Calculated properties

| formula | symmetry | theory | volume [Å³ per atom] | measured |
|---|---|---|---|---|
| Rb3(CO3)F | R-3c | r²SCAN+rVV10 | 18 | volume = 18.92 Å³/atom (diffraction) |